r²SCAN run on Sb3Sc4Te (space group Cmmm) finished: calculated band gap Eg = 0.00 eV
RPBE run on O15Sc16 (space group R-3m), (10-14) facet finished: E_ads(C) from RPBE = -0.67 eV
r²SCAN run on N8Sc5Zr3 (space group R-3m), Mn_i finished: interstitial manganese binding energy = -6.96 eV, change in cell volume induced by one extra manganese atom = 16.0 Å3, change in total magnetic moment of the cell on adding one Mn atom = 3.48 Bohr magnetons
r2SCAN+U+rVV10 run on layered perovskite O4Sr2Ti finished: enthalpy of formation = -3.39 eV per atom [measured: formation enthalpy = -2288 kJ/mol (298 K, Kubaschewski's thermochemical tables)]
r²SCAN run on Ge4Hf2Ti3 (space group Pnma), (031) facet finished: surface energy σ = 1.96 J/m^2
r²SCAN run on MgSb4Te7 (space group P-3m1), (0001) surface finished: surface energy σ = 0.04 J/m^2
r²SCAN run on Pt5Rh4 (space group I4/mmm) finished: bulk elastic modulus = 244 GPa
r²SCAN run on FeSb3 skutterudite finished: magnetic moment per atom = 0.00 μB/atom